DFT results

Formula; Space group; System; Theory; Remark; Mean atomic volume [Å³/atom]; measured
D019 Ti3Al; -; -; r2SCAN; -; 16.6; volume = 16.72 Å³/atom (300 K, diffraction)
ordered InCl0.5Br0.5; R-3m, rhombohedral; -; PBEsol; -; 32.4; -
GaSe; C2/m, monoclinic; -; r2SCAN+D3(BJ); -; 25.1; GaSe (P63/mmc): volume = 24.24 Å³/atom (diffraction)
In2Al3P2As3; R3m, rhombohedral; -1% (11-20) biaxial strain; PBEsol; -; 23.6; -
Sr2SnZrO6; I4/m, tetragonal; -; MACE-MPA-0 (machine-learned potential); -; 14.0; -
WVS2Se2; P-6m2, hexagonal; uniaxial strain ε = +2% along [1-100]; PBE+D3(BJ); -; 18.3; -
Th2Ge; I4/mcm, tetragonal; -; PBEsol; -; 26.7; -
RuCuAl4; I422; -; PBE; -; 15.5; -
W2TiVO8; Immm; +1.2% biaxial strain in the (001) plane; PET-OMat-S (machine-learned potential); "not the ground state; doubtful: it relaxed to a cell whose proportions differ from the given one's by over 8%"; 11.7; -
TiPtPd2Si4; Pm, monoclinic; -; PBEsol; -; 14.9; -
Sc2TiSiO7; Cm, monoclinic; -; MACE-MPA-0 (machine-learned potential); -; 12.7; -
CaCu5; P6/mmm; -; PBEsol; -; 14.5; -